Simulation summary

Task: estimate the PET-OMat-S (machine-learned potential) result for BaAg2GaSn in Imm2, #44.
Answer: ΔE_f -0.35 eV atom⁻¹

Q: What does DFT-LDA give for zinc-blende ZnSe in F-43m (at 0.5 GPa) (remark: doubtful)?
A: The direction-averaged optical dielectric constant is 7.552 and the direction-averaged n(0) is 2.748.
When ZnSe (F-43m) at ambient pressure is measured, the electronic permittivity is 5.7. When ZnSe (cubic, F-43m) at ambient pressure is measured, the refractive index is 2.6 (single crystal, at 633 nm).

Task: estimate the HSE06 hybrid DFT result for TiAu4 in I4/m, #87.
Answer: volume per atom 16.9 Å³ per atom

Q: What does r2SCAN meta-GGA give for InAl4N2As3 in R3m, #160 (remark: without LO-TO splitting)?
A: The highest-frequency Γ mode without LO–TO splitting is 699 cm-1.

Task: estimate the DFT (PBEsol) result for Ba2O2Te in C2/m, #12.
Answer: ΔE_f -1.83 eV atom⁻¹

Task: estimate the DFT-LDA result for TaCrSiC3 in P3m1, #156 (remark: doubtful: it includes the strain energy of another functional's geometry).
Answer: ΔE_f 0.25 eV atom⁻¹

Q: What does DFT (PBEsol) give for Pt3In in Cmmm, #65?
A: The electron-phonon resistivity at 300 K is 11.8 μΩ-cm.

Q: What does SOGGA11 give for Zn5Si in P-62m, #189?
A: The near-Fermi-level density of states (DOS, window half-width ≈ 0.2 eV) is 0.317 states/eV per atom.

Task: estimate the DFT (PBEsol) result for TiPtCu2 in Cmcm.
Answer: near-Fermi-level density of states (DOS, window half-width ≈ 0.2 eV) 0.857 states/eV per atom, shear modulus (VRH average) 57.92 GPa, Young's modulus (Voigt–Reuss–Hill average) 157.6 GPa, VRH Poisson's ratio 0.360, polycrystalline longitudinal sound velocity 4.795 km s⁻¹ and aggregate shear-wave velocity V_S 2.240 km s⁻¹

Task: estimate the SOGGA result for Co2GaAl in Fm-3m, #225 (remark: without LO-TO splitting).
Answer: highest-frequency Γ mode without LO–TO splitting 351 cm-1

Q: What does PET-OMAD-S (machine-learned potential) give for MgYPt2 in Fm-3m, #225?
A: The bulk elastic modulus is 115 GPa.

Task: estimate the DFT (PBEsol) result for SrNaN in I4mm, #107.
Answer: wavenumber of the lowest-lying optical phonon at the Brillouin zone centre (negative if imaginary) -76.97 cm-1

Q: What does r2SCAN meta-GGA give for Rb2Na4Ag2SO3 in Pm, #6?
A: The maximum zone-centre vibrational frequency of the computational cell is 580.5 cm-1.

Q: What does r2SCAN meta-GGA give for Tl2HSBr in P21/m, #11 (uniaxial strain ∥ [100]: +2%)?
A: The calculated lowest direct bandgap is 2.236 eV.

Task: estimate the r2SCAN meta-GGA result for TiRh3 in P63/mmc, #194.
Answer: volume per atom 14.0 Å³ per atom
When TiRh3 (Pm-3m) is measured, the volume is 13.96 Å³/atom (diffraction).

Task: estimate the DSH result for BaCaC4N4S4 in C2, #5.
Answer: calculated band gap 6.22 eV

Task: estimate the DFT (PBEsol) result for Ta2MoPd in Fm-3m, #225.
Answer: near-Fermi-level density of states (DOS, window half-width ≈ 0.2 eV) 1.038 states/eV per atom, average Fermi velocity 3.668 10⁵ m/s, shear modulus (VRH average) 67.25 GPa, Young's modulus (Voigt–Reuss–Hill average) 184.2 GPa, elastic stiffness c11 284.9 GPa and elastic stiffness c12 209.9 GPa

Q: What does DFT (PBEsol) give for Ba2AuN in R-3m, #166 (remark: without LO-TO splitting)?
A: The highest-frequency Γ mode without LO–TO splitting is 338 cm-1.

Q: What does AM05 give for HfNbO4 in I-4m2, #119 (pressurized to 8 GPa)?
A: The near-Fermi-level density of states (DOS, window half-width ≈ 0.2 eV) is 0.698 states/eV per atom.

Q: What does r2SCAN+rVV10 give for Mo2PtS6 in C2/m, #12?
A: The ΔE_f is -0.74 eV atom⁻¹.

Task: estimate the DFT (PBEsol) result for NbPt3 in Pm-3m, #221.
Answer: volume per atom 15.4 Å³ per atom
As measured, NbPt3 (P21/m) has a volume of 15.35 Å³/atom (diffraction).

Q: What does optB88-vdW give for GaAlNP in P3m1, #156 (uniaxial strain ∥ [11-20]: -0.75%)?
A: The calculated band gap is 0.00 eV.

Task: estimate the DFT (PBEsol) result for NaLuSb2O6 in R3, #146 (remark: doubtful: two programs disagree under PBEsol).
Answer: calculated lowest direct bandgap 1.628 eV

Task: estimate the WC result for AgF3 in P6322, #182.
Answer: wavenumber of the lowest-lying optical phonon at the Brillouin zone centre (negative if imaginary) 105.8 cm-1

Task: estimate the HSE06 hybrid DFT result for Hf2N2O in I4/mmm, #139.
Answer: wavenumber of the lowest-lying optical phonon at the Brillouin zone centre (negative if imaginary) 170.6 cm-1

Task: estimate the N12 result for K2GeCl6 in I4/m, #87 (sheared by +3% between the [100] and [001] axes).
Answer: direction-averaged optical dielectric constant 2.847 and direction-averaged n(0) 1.687

Q: What does WC give for BaPt3O6 in Cmmm, #65?
A: The near-Fermi-level density of states (DOS, window half-width ≈ 0.2 eV) is 0.291 states/eV per atom.

Task: estimate the DFT-LDA result for BaCaCuGe in R3m, #160.
Answer: near-Fermi-level density of states (DOS, window half-width ≈ 0.2 eV) 0.873 states/eV per atom and average Fermi velocity 2.612 10⁵ m/s

Task: estimate the r2SCAN meta-GGA result for GaAl4N2As3 in R3m.
Answer: wavenumber of the lowest-lying optical phonon at the Brillouin zone centre (negative if imaginary) 51.99 cm-1

Q: What does PET-OMat-S (machine-learned potential) give for Cd2InSbO6 in R3, #146?
A: The bulk elastic modulus is 138 GPa.

Task: estimate the revTPSS result for cubic Mn2FeGa ((001) plane strained biaxially by -2%).
Answer: magnetic moment 1.64 μ_B/atom
In experiments on unstrained Mn2FeGa (tetragonal Heusler (D0_22-type), I4/mmm), the saturation moment per atom is 0.1775 μB (5 K, magnetometry).

Q: What does r2SCAN meta-GGA give for Sc2ZnGeN4 in I-4, #82 ((110) plane strained biaxially by +0.8%)?
A: The calculated lowest direct bandgap is 3.280 eV.